## LaSH (P4/nmm)
PBE+D3 results
elastic stiffness constant C44: 46.98 GPa
isotropic Poisson ratio (VRH): 0.265
longitudinal sound speed in the polycrystalline material: 4.950 km s⁻¹
polycrystalline transverse sound velocity: 2.798 km s⁻¹
θD^el: 355.5 K

## trigonal Hg3CdS3Te (No. 156)
Stillinger-Weber (force field) results
elastic stiffness constant C44: 20.74 GPa
isotropic Poisson ratio (VRH): 0.331
longitudinal sound speed in the polycrystalline material: 3.482 km s⁻¹
polycrystalline transverse sound velocity: 1.750 km s⁻¹
θD^el: 195.1 K

## trigonal sulfur (No. 154)
PET-OMat-S (machine-learned potential) results
remark: doubtful: the cell is unstable against strain in DFT
elastic stiffness constant C44: 0.46 GPa
isotropic Poisson ratio (VRH): 0.240
observed: S (amorphous, glassy): Poisson's ratio 0.379 (273 K)

## rhombohedral Ga2In2AsSb3 (No. 160)
MACE-MPA-0 (machine-learned potential) results
elastic stiffness constant C44: 18.14 GPa

## rutile tin dioxide
PBE results
elastic stiffness constant C44: 84.43 GPa
isotropic Poisson ratio (VRH): 0.289
longitudinal sound speed in the polycrystalline material: 6.546 km s⁻¹
polycrystalline transverse sound velocity: 3.565 km s⁻¹
θD^el: 508.6 K
observed: C44 103.7 GPa (single crystal), Poisson's ratio 0.294 (rutile, 298 K, Hill average from single-crystal constants, ultrasonic pulse), longitudinal speed of sound 6.91 km/s (polycrystal, ultrasonic), transverse speed of sound 3.4 km/s (cassiterite, mean value for mineral), Debye temperature 570 K

## hexagonal CrZrN2 (No. 187)
PET-OMat-S (machine-learned potential) results
elastic stiffness constant C44: 24.64 GPa
isotropic Poisson ratio (VRH): 0.344

## hexagonal Ti6CrC4Ge (No. 187)
PET-OMat-S (machine-learned potential) results
elastic stiffness constant C44: 91.00 GPa
isotropic Poisson ratio (VRH): 0.270
longitudinal sound speed in the polycrystalline material: 7.985 km s⁻¹
polycrystalline transverse sound velocity: 4.481 km s⁻¹
θD^el: 644.3 K

## hexagonal AlInZn2O5 (No. 194)
SevenNet-l3i5 (machine-learned potential) results
elastic stiffness constant C44: 47.43 GPa
isotropic Poisson ratio (VRH): 0.347
longitudinal sound speed in the polycrystalline material: 6.393 km s⁻¹
polycrystalline transverse sound velocity: 3.091 km s⁻¹
θD^el: 453.7 K

## trigonal Mn2CaPAs (No. 156)
MACE-MPA-0 (machine-learned potential) results
elastic stiffness constant C44: 50.85 GPa

## tetragonal niobium phosphide (No. 109)
PBEsol results
elastic stiffness constant C44: 113.9 GPa
isotropic Poisson ratio (VRH): 0.259
longitudinal sound speed in the polycrystalline material: 7.368 km s⁻¹
polycrystalline transverse sound velocity: 4.205 km s⁻¹
θD^el: 557.6 K
observed: C44 109 GPa (tetragonal non-centrosymmetric, single crystal, 77 K, ultrasound pulse-echo)

## tetragonal NbZrSrBaO6 (No. 99)
SevenNet-0 (machine-learned potential) results
elastic stiffness constant C44: 55.41 GPa

## rhombohedral LuAgS2 (No. 166)
PET-MAD-S 1.6 (machine-learned potential) results
elastic stiffness constant C44: 4.52 GPa
isotropic Poisson ratio (VRH): 0.413